Calculated properties

zinc-blende GeC, (110) in-plane biaxial strain of -1.5%
functional: PET-OMAD-S (machine-learned potential)
total energy per atom referenced to zero strain: 7.382 meV per atom
mean in-plane stress σ∥ (positive = tensile): -6.813 GPa

rhombohedral Al₄Hf₃C₆ [R3̄m, rhombohedral], +1.5% biaxial strain in (0001), no Poisson relaxation
functional: GGA-PBEsol
total energy per atom referenced to zero strain: 8.615 meV per atom
mean in-plane stress σ∥ (positive = tensile): 7.558 GPa

monoclinic HfTi₃Ge₂Si₆ [P2, monoclinic], at 12 gigapascals
functional: GGA-PBE
distance from silicon to the furthest atom in its first coordination sphere: 3.249 Å
ΔV/V: -7.465 %

tetragonal Cd₂Zn [I4/mmm, tetragonal]
functional: GGA-PBE
bulk elastic modulus: 61 GPa

WC-type NbN
functional: GGA-PBEsol
remark: doubtful
Drude ħω_p (c-axis component): 1.415 eV
measured: NbN (Fm-3m): plasma energy = 10.6 eV (film, ellipsometry)

LiAlMn4Se8 [F-43m]
functional: WC
remark: not the ground state
net magnetization: 1.09 μB per atom

tetragonal WGeSi [I4mm, tetragonal], +2.25% biaxial strain in (100), no Poisson relaxation
functional: GGA-PBE
D(E) averaged from about 0.2 eV below to about 0.2 eV above EF: 0.217 states/eV per atom
Fermi-surface average of vF: 4.562 10⁵ m/s

trigonal ordered Cd₀.₈₇₅Zn₀.₁₂₅S [P3m1, trigonal]
functional: GGA-PBEsol
enthalpy of formation: -0.63 eV atom⁻¹

orthorhombic CoAgCu₂ [Pmm2, orthorhombic], +1.6% strain along the [001] axis, no transverse cell relaxation
functional: AM05
D(E) averaged from about 0.2 eV below to about 0.2 eV above EF: 0.895 states/eV per atom
Fermi-surface average of vF: 2.908 10⁵ m/s
spin polarisation in the vicinity of the Fermi level: -62.48 %
largest on-site spin moment: 1.540 μ_B
total energy per atom referenced to zero strain: 1.908 meV per atom
uniaxial normal stress (compression negative): 3.176 GPa

ordered W₀.₅Mo₀.₅Se₂, 2D form, in-plane strain: +1.2%, biaxial
functional: GGA-PBE
electron affinity (EA): 3.76 eV

trigonal NbMoS₃Se [P3m1, trigonal], at 6 gigapascals
functional: r²SCAN+D3(BJ)
ΔV/V: -8.484 %

monoclinic HfO₂ [C2/m, monoclinic], (100) in-plane biaxial strain of +0.8%
functional: vdW-DF2
electron effective mass: 2.03 m_e

tetragonal RuRh₄Al₅ [P4/m, tetragonal]
functional: GGA-PBEsol
D(E) averaged from about 0.2 eV below to about 0.2 eV above EF: 0.158 states/eV per atom

rhombohedral ordered Ge₀.₂₅Si₀.₇₅ [R3m, rhombohedral], (0001) in-plane biaxial strain of +0.75%
functional: GFN1-xTB (tight binding)
remark: without LO-TO splitting
highest phonon wavenumber at q = 0 (without LO–TO splitting): 431 cm^-1
measured: Ge0.25Si0.75 (diamond-type random alloy, Fd-3m): highest zone-centre phonon = 502 cm⁻¹ (film, 300 K, Raman scattering)

monoclinic FeCo₂Ni [C2/m, monoclinic], uniaxial [010] strain of -1.5%
functional: LDA
D(E) averaged from about 0.2 eV below to about 0.2 eV above EF: 1.114 states/eV per atom
Fermi-surface average of vF: 2.579 10⁵ m/s
spin polarisation in the vicinity of the Fermi level: -67.40 %
largest on-site spin moment: 2.591 μ_B

trigonal Ge₃C [P3m1, trigonal]
functional: WC
D(E) averaged from about 0.2 eV below to about 0.2 eV above EF: 0.147 states/eV per atom

hexagonal NbMoTe₄ [P6̄m2, hexagonal], (0001) in-plane biaxial strain of +1.2%
functional: vdW-DF-cx
D(E) averaged from about 0.2 eV below to about 0.2 eV above EF: 0.537 states/eV per atom

Ti2HfCN2 [Imm2]
functional: PET-MAD-S 1.6 (machine-learned potential)
volume per atom: 10.6 A^3/atom

KScTi2O6 [Amm2]
functional: GGA-PBE
hole effective mass (harmonic mean over directions): 1.729 m_e

rhombohedral Ge₂As₂STe₄ [R3m, rhombohedral], (0001) in-plane biaxial strain of -1%
functional: rev-vdW-DF2
out-of-plane strain normal to (0001): 0.963 %

monoclinic Zr₂VN₃ [C2/m, monoclinic]
functional: GGA-PBEsol
volume per atom: 11.0 A^3/atom

trigonal GeBi₂Sb₂Te₇ [P3m1, trigonal], applied [11̄00]–[0001] shear of +2.25%
functional: HSE06@PBE
remark: doubtful: the step to a band edge, which was taken from another method's bands, may not hold here
computed E_gap: 0.45 eV

Zn2SnGeO6 [R3], -1% uniaxial strain along [0001]
functional: LDA
volume per atom: 10.3 A^3/atom

rhombohedral ordered KCl₀.₈I₀.₂ [R3̄m, rhombohedral], at 4 gigapascals
functional: HSE
computed E_gap: 5.12 eV

trigonal ZrMoN₂ [P3̄m1, trigonal], 25% unlike-species pairs, P3̄m1 ordering
functional: GGA-PBEsol
D(E) averaged from about 0.4 eV below to about 0.4 eV above EF: 0.356 states/eV per atom

wurtzite GaN [P63mc], +2.4% biaxial strain in the (11-20) plane, other dimensions held
functional: GGA-PBEsol
frequency of the lowest Γ-point optical mode (negative values denote imaginary frequencies): 136.7 cm^-1
average electronic part of the relative permittivity: 6.223
zero-frequency electronic refractive index (directional average): 2.494
measured: unstrained GaN (wurtzite, P63mc): electronic permittivity = 5.35 (high-frequency), refractive index = 2.6 (at 360 nm, near band-gap wavelength)

white tin (Sn), (001) in-plane biaxial strain of -3%
functional: GGA-PBE
out-of-plane strain normal to (001): 2.061 %

orthorhombic Co₂HfWO₈ [Amm2, orthorhombic]
functional: r²SCAN+rVV10
remark: not the ground state
electron effective mass: 3.10 m_e

monoclinic PdNi₃Ge₂Si₂ [Pm, monoclinic], +2% biaxial strain in (001), no Poisson relaxation
functional: GGA-PBE
D(E) averaged from about 0.2 eV below to about 0.2 eV above EF: 0.346 states/eV per atom
total energy per atom referenced to zero strain: 9.546 meV per atom
mean in-plane stress σ∥ (positive = tensile): 5.679 GPa

hexagonal InB₅N₆ [P6̄2m, hexagonal], at 2 gigapascals
functional: rev-vdW-DF2
remark: doubtful
hole effective mass (harmonic mean over directions): 0.749 m_e

trigonal Hf₅NbCN₅ [P3m1, trigonal], at 8 gigapascals
functional: GGA-PBE
volume per atom: 11.4 A^3/atom

Co2SiO4 [Fd-3m], +0.8% biaxial strain in the (110) plane
functional: PET-OMat-S (machine-learned potential)
total energy per atom referenced to zero strain: 1.275 meV per atom
mean in-plane stress σ∥ (positive = tensile): 2.562 GPa